With DFT-PBE, we obtain for CuAlCr2Te6 [R3, rhombohedral] (remark: doubtful: it includes the strain energy of another functional's geometry) a ΔH_f of -0.16 eV/atom.
With DFT-PBE, we obtain for Pb2ZrSnO6 [P4/mmm, tetragonal] (remark: doubtful) a direction-averaged hole mass m_h (harmonic mean) of 1.701 m0.
With DFT-PBE, we obtain for Na2TaNbO6 [R3, rhombohedral] ((0001) biaxial strain, ε = -2%) a lattice parameter a of 5.269 angstrom, a c-axis lattice parameter of 16.07 angstrom, a density of 5.361 g/cm³, an average nearest-neighbour interatomic distance of 1.992 angstrom, a min. Nb–1NN distance of 1.900 angstrom and a longest Nb–neighbour distance in the first coordination sphere of 2.114 angstrom.
Calculations on GeBi3SbTe7 [P3m1, trigonal] with rev-vdW-DF2 yield a mean atomic volume of 33.1 Å³ per atom.
Calculations on Ge4SSeTe2 [Pm, monoclinic] ((010)-plane biaxial strain: -1.5%, cell clamped out of plane) with DFT-PBEsol yield an average nearest-neighbour interatomic distance of 2.652 angstrom, a min. Se–1NN distance of 2.628 angstrom and a longest Se–neighbour distance in the first coordination sphere of 3.084 angstrom.
With rev-vdW-DF2, we obtain for WMo3STe7 [P3m1, trigonal] a ΔH_f of -0.27 eV/atom.
In experiments on MgO (Fm-3m), the volume is 9.35 Å³/atom (300 K, diffraction). With DFT-r2SCAN, we obtain for MgO (remark: doubtful) a mean atomic volume of 9.2 Å³ per atom.
As measured, Sr2MnO4 (I4/mmm) has a = 3.79, c = 12.43 Å (K2MgF4 type). Calculations on Ruddlesden-Popper Sr2MnO4 with DFT-r2SCAN yield a lattice parameter a of 3.787 angstrom, a c-axis lattice parameter of 12.52 angstrom, a density of 5.443 g/cm³, an average nearest-neighbour interatomic distance of 2.084 angstrom, a min. O–1NN distance of 1.894 angstrom and a longest O–neighbour distance in the first coordination sphere of 1.942 angstrom.
Calculations on WMoO6 [Amm2] (-2% biaxial strain in the (001) plane) with revPBE yield a theoretical lowest direct band-gap energy E_dir of 1.722 eV.
Experimentally, unstrained InGaZnO4 (R-3m) has a band gap of 3.27 eV (powder, optical gap). Calculations on InGaZnO4 [R3m, rhombohedral] ((0001) biaxial strain, ε = -0.75%) with HSE03 yield a theoretical lowest direct band-gap energy E_dir of 2.567 eV.
With DFT-r2SCAN, we obtain for AuCuSn2 [P3m1, trigonal] ((0001) biaxial strain, ε = -2.4%) a lattice parameter a of 4.154 angstrom, a c-axis lattice parameter of 16.16 angstrom, a density of 10.27 g/cm³, an average nearest-neighbour interatomic distance of 2.662 angstrom, a min. Au–1NN distance of 2.678 angstrom and a longest Au–neighbour distance in the first coordination sphere of 2.947 angstrom.
Calculations on Sr2HfZrO6 [I4/m, tetragonal] with DFT-PBEsol yield a mean atomic volume of 13.6 Å³ per atom.